First-principles data

formula, symmetry, system, method, remark, result, measured
Fe3Co, #123, "(001)-plane biaxial strain: +1.5%, cell clamped out of plane", PBEsol, -, "average DOS within approximately ±0.2 eV of the Fermi level 0.597 states/eV per atom; mean magnitude of the group velocity on the Fermi surface 3.463 10⁵ m/s; near-EF spin polarization -12.03 %; largest on-site spin moment 2.571 μ_B; average in-plane normal stress (+ tensile, − compressive) 6.326 GPa", -
Ta3Sb2, #166, lattice fixed to that of V3Sb2, r2SCAN, -, average DOS within approximately ±0.2 eV of the Fermi level 0.543 states/eV per atom, -
MoW, #40, "(010)-plane biaxial strain: +3.6%, cell clamped out of plane", PBE, -, "average DOS within approximately ±0.2 eV of the Fermi level 0.506 states/eV per atom; energy relative to the unstrained structure 75.66 meV/atom; average in-plane normal stress (+ tensile, − compressive) 19.19 GPa", -
BiAuTe4, #10, -, PBE, -, average DOS within approximately ±0.2 eV of the Fermi level 0.379 states/eV per atom, -
barium monogermanide (BaGe), #63, -, LDA+SOC, -, average DOS within approximately ±0.2 eV of the Fermi level 0.342 states/eV per atom; mean magnitude of the group velocity on the Fermi surface 3.304 10⁵ m/s, -
In2SbBi, P4mm, -2.4% biaxial strain in the (110) plane, revTPSS, doubtful, average DOS within approximately ±0.2 eV of the Fermi level 0.367 states/eV per atom, -
PtRhW6, #123, +1% (001) biaxial strain, r2SCAN, -, "average DOS within approximately ±0.2 eV of the Fermi level 0.851 states/eV per atom; energy relative to the unstrained structure 2.374 meV/atom; average in-plane normal stress (+ tensile, − compressive) 2.446 GPa", -
Al2B2N3Sb, R3m, -, LDA, -, average DOS within approximately ±0.2 eV of the Fermi level 0.102 states/eV per atom, -
Ni2PtCo, #99, -, PBEsol, -, average DOS within approximately ±0.2 eV of the Fermi level 1.324 states/eV per atom; mean magnitude of the group velocity on the Fermi surface 2.748 10⁵ m/s; near-EF spin polarization -69.32 %; largest on-site spin moment 1.862 μ_B, -
CoNiSi4, P4/mmm, -, PBEsol, -, average DOS within approximately ±0.2 eV of the Fermi level 0.196 states/eV per atom, -
L10 PdNi, P4/mmm, -, LDA, -, average DOS within approximately ±0.2 eV of the Fermi level 1.684 states/eV per atom; mean magnitude of the group velocity on the Fermi surface 2.837 10⁵ m/s; near-EF spin polarization -72.43 %; largest on-site spin moment 0.765 μ_B, -
TaTiC2, #59, -, PBEsol, -, average DOS within approximately ±0.2 eV of the Fermi level 0.298 states/eV per atom, -
indium monobismuthide (InBi), #129, -, LDA, -, average DOS within approximately ±0.2 eV of the Fermi level 0.258 states/eV per atom; mean magnitude of the group velocity on the Fermi surface 6.832 10⁵ m/s, -
GeSi2C3, #156, -, rVV10, -, average DOS within approximately ±0.2 eV of the Fermi level 0.157 states/eV per atom, -
NiCoHfSi2, #119, +0.75% (100) biaxial strain, LDA, -, average DOS within approximately ±0.2 eV of the Fermi level 0.753 states/eV per atom; largest on-site spin moment 0.000 μ_B, -
TiWO4, #119, P = 5 GPa, PBEsol, -, average DOS within approximately ±0.2 eV of the Fermi level 0.278 states/eV per atom, -
In3Au2Pd, #160, -, PBE, -, average DOS within approximately ±0.2 eV of the Fermi level 0.413 states/eV per atom, -
ReSnS4, #187, P = 1 GPa, r2SCAN+rVV10, -, average DOS within approximately ±0.2 eV of the Fermi level 0.334 states/eV per atom, -
Sn2V, #181, +3.6% strain applied along the [0001] axis, r2SCAN+rVV10, -, average DOS within approximately ±0.2 eV of the Fermi level 0.237 states/eV per atom; near-EF spin polarization -94.42 %; largest on-site spin moment 1.170 μ_B, -
BaMnGe, P4/nmm, -, PBE, -, average DOS within approximately ±0.2 eV of the Fermi level 0.508 states/eV per atom; largest on-site spin moment 3.412 μ_B, "ordered moment 3.7 μB (for Mn, by neutron diffraction)"
VNbO4, Cmmm, "+1.5% biaxial strain in the (001) plane, other dimensions held", PBEsol, -, "average DOS within approximately ±0.2 eV of the Fermi level 0.542 states/eV per atom; near-EF spin polarization 81.38 %; largest on-site spin moment 1.505 μ_B; energy relative to the unstrained structure 6.948 meV/atom; average in-plane normal stress (+ tensile, − compressive) 7.186 GPa", -
AlCuPt, #216, -, LDA, -, average DOS within approximately ±0.2 eV of the Fermi level 0.388 states/eV per atom; mean magnitude of the group velocity on the Fermi surface 9.326 10⁵ m/s, -
HfWCN, P3m1, -, PBE, -, average DOS within approximately ±0.2 eV of the Fermi level 0.350 states/eV per atom; mean magnitude of the group velocity on the Fermi surface 4.077 10⁵ m/s, -
CuSn2, #225, -, PBE+D3(BJ), doubtful, average DOS within approximately ±0.2 eV of the Fermi level 0.464 states/eV per atom; mean magnitude of the group velocity on the Fermi surface 11.27 10⁵ m/s, -
orthorhombic nickel monogermanide, -, [100]–[010] shear strain: +2.25%, PBE, -, average DOS within approximately ±0.2 eV of the Fermi level 0.278 states/eV per atom, -
AlCuNiRu, #99, "+2% strain along [001], no Poisson relaxation", r2SCAN, -, average DOS within approximately ±0.2 eV of the Fermi level 0.956 states/eV per atom; mean magnitude of the group velocity on the Fermi surface 2.693 10⁵ m/s, -
WTi, #11, "(001)-plane biaxial strain: +1.5%, cell clamped out of plane", LDA (VWN), -, average DOS within approximately ±0.2 eV of the Fermi level 1.216 states/eV per atom; mean magnitude of the group velocity on the Fermi surface 3.262 10⁵ m/s, -
cubic columbium carbide, -, lattice fixed to that of NbN, LDA, -, average DOS within approximately ±0.2 eV of the Fermi level 0.346 states/eV per atom, -
AlRu2Nb, #123, [110]–[001] shear strain: +6.75%, PBE, -, average DOS within approximately ±0.2 eV of the Fermi level 0.327 states/eV per atom; mean magnitude of the group velocity on the Fermi surface 4.271 10⁵ m/s, -
copper antimony disulphide (CuSbS2), #160, P = 2 GPa, TPSS, -, average DOS within approximately ±0.2 eV of the Fermi level 0.565 states/eV per atom; mean magnitude of the group velocity on the Fermi surface 4.789 10⁵ m/s, -
Sn2PbSi, R3m, on the lattice of Sn2GeSi, rSCAN, doubtful, average DOS within approximately ±0.2 eV of the Fermi level 0.054 states/eV per atom, -
Cu2CdSnO4, P-3m1, -, PBEsol+D3(BJ), -, average DOS within approximately ±0.2 eV of the Fermi level 0.550 states/eV per atom; largest on-site spin moment 0.000 μ_B, -